Computed values

With GGA-PBEsol, we obtain for Ni replacing vanadium in V2HfH4 (I41/a) (doped with 25% nickel) a density of states within about 0.4 eV of the Fermi level of 0.459 states/eV per atom.
Calculations on Pb replacing Ti in hexagonal TiB2 (doped with 25% lead) with mBEEF yield a density of states within about 0.4 eV of the Fermi level of 0.267 states/eV per atom.
Calculations on a neutral In vacancy in In4Ag3Ba (P4/mmm) (supercell size: 32 atoms) with GGA-PBEsol yield a density of states within about 0.4 eV of the Fermi level of 0.443 states/eV per atom.
Calculations on Fe substituting for Cu (site 4 of 5) in CoCu7 (P2/m) (1 in 28) with vdW-DF-cx yield a density of states within about 0.4 eV of the Fermi level of 0.550 states/eV per atom, a spin polarisation near the Fermi level of -41.96 %, a net spin moment of the cell of 8.309 μB and a largest spin moment on one atom of 2.663 μB.
With GGA-PBEsol, we obtain for a neutral C interstitial in YRhNiB2C (I-4m2) (30-atom cell) a density of states within about 0.4 eV of the Fermi level of 0.286 states/eV per atom.
Calculations on SnW2Te4Se2 (P1) with EV93 yield a density of states within about 0.4 eV of the Fermi level of 0.423 states/eV per atom.
With r²SCAN+rVV10, we obtain for Ni replacing Pt (4-fold site) in Ga4ZnPt3Y2 (C222) (1 of 9 replaced) a density of states within about 0.4 eV of the Fermi level of 0.463 states/eV per atom.
With HSE, we obtain for ordered Ta0.5Nb0.5VN2 (P-6m2) a density of states within about 0.4 eV of the Fermi level of 0.190 states/eV per atom.
With BEEF-vdW, we obtain for L21 Co2MnGe a density of states within about 0.4 eV of the Fermi level of 0.356 states/eV per atom, a spin polarisation near the Fermi level of 75.06 % and a largest spin moment on one atom of 3.032 μB. Experimentally, it has an ordered moment of 3.25 μB (for Mn, XMCD).
Calculations on HfZrIr4Zn2 (P4/mmm) with SOGGA (remark: doubtful) yield a density of states within about 0.4 eV of the Fermi level of 0.203 states/eV per atom.
With HSE12s, we obtain for NiRuMo2Si2 (R3m) a density of states within about 0.4 eV of the Fermi level of 0.332 states/eV per atom, a spin polarisation near the Fermi level of 87.64 % and a largest spin moment on one atom of 1.357 μB.
Calculations on a neutral Pt-on-Ni antisite (site 5 of 5) in Fe3PtNi8 (P2/m) (24-atom cell) with LDA yield a density of states within about 0.4 eV of the Fermi level of 0.944 states/eV per atom, a spin polarisation near the Fermi level of -56.13 %, a net spin moment of the cell of 27.5 μB and a largest spin moment on one atom of 2.863 μB.
Calculations on HfTi6Sn4 (R-3m) with HSE yield a density of states within about 0.4 eV of the Fermi level of 0.713 states/eV per atom.
Calculations on Br replacing S (site 2 of 5) in ordered HfS1.25Se0.5Te0.25 (Cm) (1 of 20 replaced) with r²SCAN+rVV10 yield a density of states within about 0.4 eV of the Fermi level of 0.227 states/eV per atom.
With optB86b-vdW, we obtain for InCu3O6 (C2/m) a density of states within about 0.4 eV of the Fermi level of 0.633 states/eV per atom, a spin polarisation near the Fermi level of 0.74 % and a largest spin moment on one atom of 0.246 μB.
With AM05, we obtain for Hf substituting for Nb (8-fold site) in Nb6Fe7 (R-3m) (16.7% Hf) a density of states within about 0.4 eV of the Fermi level of 1.183 states/eV per atom, a spin polarisation near the Fermi level of -5.13 %, a net spin moment of the cell of 7.553 μB and a largest spin moment on one atom of 1.435 μB.
Calculations on a neutral S vacancy in Zr3N2S (P63/mmc) (48-atom cell) with GGA-PBEsol yield a density of states within about 0.4 eV of the Fermi level of 0.355 states/eV per atom.
With GGA-PBEsol, we obtain for Sc2TeSe (P4/mmm) a density of states within about 0.4 eV of the Fermi level of 0.693 states/eV per atom and an energy of mixing from ScSe and ScTe in the Fm-3m structure of 65.25 meV/atom.
With GGA-PBEsol, we obtain for ordered Ta0.5Nb0.5MoC2 (Cm) a density of states within about 0.4 eV of the Fermi level of 0.528 states/eV per atom and an energy of mixing from Ta3NbC4 and NbMo3C4 in the Fmm2 structure of -0.933 meV/atom.
Calculations on Au replacing Al in AlB2 (P6/mmm) (doped with 12.5% gold) with LAK yield a density of states within about 0.4 eV of the Fermi level of 0.141 states/eV per atom.
Calculations on AgPd14Sc (P4/mmm) with r²SCAN yield a density of states within about 0.4 eV of the Fermi level of 1.138 states/eV per atom.
With r²SCAN+rVV10, we obtain for Al4AgNi7Ti4 (P-43m) a density of states within about 0.4 eV of the Fermi level of 0.697 states/eV per atom.
Calculations on Mg9La17Y (I4mm) with GGA-PBEsol yield a density of states within about 0.4 eV of the Fermi level of 1.193 states/eV per atom.
With r²SCAN, we obtain for Ag2F5 (P-1) a density of states within about 0.4 eV of the Fermi level of 0.208 states/eV per atom.
Calculations on a neutral Ag vacancy in AgMo3 (Cmmm) (supercell size: 36 atoms) with GGA-PBEsol yield a density of states within about 0.4 eV of the Fermi level of 0.714 states/eV per atom.
With SOGGA, we obtain for ordered SrPd2Ge1.5Si0.5 (P-4m2) a density of states within about 0.4 eV of the Fermi level of 0.507 states/eV per atom.
Calculations on Lu replacing Y in Cu4Y (I4/mmm) (doped with 25% lutetium) with MS-B86bl yield a density of states within about 0.4 eV of the Fermi level of 0.438 states/eV per atom.
Calculations on Zr substituting for La (site 2 of 3) in La5NS4 (C2/m) (1 in 15) with HSE yield a density of states within about 0.4 eV of the Fermi level of 0.352 states/eV per atom.
Calculations on Sn replacing Al (site 2 of 5) in Al7AgLa2 (P-4m2) (1 of 28 replaced) with HSE yield a density of states within about 0.4 eV of the Fermi level of 0.315 states/eV per atom.
With HSE, we obtain for WLuO4 (P2/c) a density of states within about 0.4 eV of the Fermi level of 0.220 states/eV per atom.
With rVV10, we obtain for a neutral Ge vacancy in Al6PdGe2 (P31m) (supercell size: 27 atoms) a density of states within about 0.4 eV of the Fermi level of 0.297 states/eV per atom.
With r²SCAN+D3(BJ)+SOC, we obtain for Sn3TaS2Se6 (P2/m) a density of states within about 0.4 eV of the Fermi level of 0.189 states/eV per atom.